Simulation summary

At the DFT (PBEsol) level, Al1 O1 Sr3 (space group Pm-3m) shows a mean atomic volume of 26.8 Å³/atom.
According to HSE06 hybrid DFT, ferroelectric LiNbO3 (space group R3c) (at 12 GPa) has a mean atomic volume of 9.7 Å³/atom. In the lab, LiNbO3 (R3c) at ambient pressure shows a volume of 10.62 Å³/atom (300 K, diffraction).
According to PET-OMat-S (machine-learned potential), Al3 P1 Sb2 (space group Pmm2) has an orientation-averaged phonon thermal conductivity at 300 K of 17.01 W/(m K) and a mean phonon thermal conductivity κ_ph at 300 K, excluding phonon-isotope scattering of 17.26 W/(m K).
According to r2SCAN+SOC, Ag2 Hf1 (space group P4/nmm) (at 5 GPa) has a computed electronic band gap of 0.00 eV.
According to r2SCAN meta-GGA, B1 Sb1 (space group P42/mnm) has a computed electronic band gap of 0.78 eV.
According to DFT (PBEsol), Ge3 In1 Ni4 (space group Im-3m) (using the Ni4AlGe3 cell parameters) has a lowest ω_opt(Γ) (< 0 if imaginary) of -28.58 cm⁻¹.
At the DFT (PBEsol) level, Mo3 Nb2 Ti1 (space group Cmmm) shows a B_0 of 216 GPa.
At the MACE-MPA-0 (machine-learned potential) level, Au3 P2 (space group P-4m2) shows a mean atomic volume of 18.5 Å³/atom.